Computed values

Formula & Space group & Case & Functional & Calculated band gap [eV] & lab value \\
\hline
Sr2SnO4 & Cmce & - & WC & 2.9 & optical gap = 4.6 eV (roughly, at an unstated temperature, by optical absorption) \\
Nb-Mo-Co compound Nb5Mo4Co & P4/mmm & (110) surface, film thickness 4.5 Å & HSE06 hybrid DFT & 0.0 & - \\
PdIn2 & Fm-3m & - & HISS & 0.0 & - \\
ordered Hf0.2Ti0.8N & Immm & (010) surface, film thickness 6.4 Å & DFT (PBEsol) & 0.0 & - \\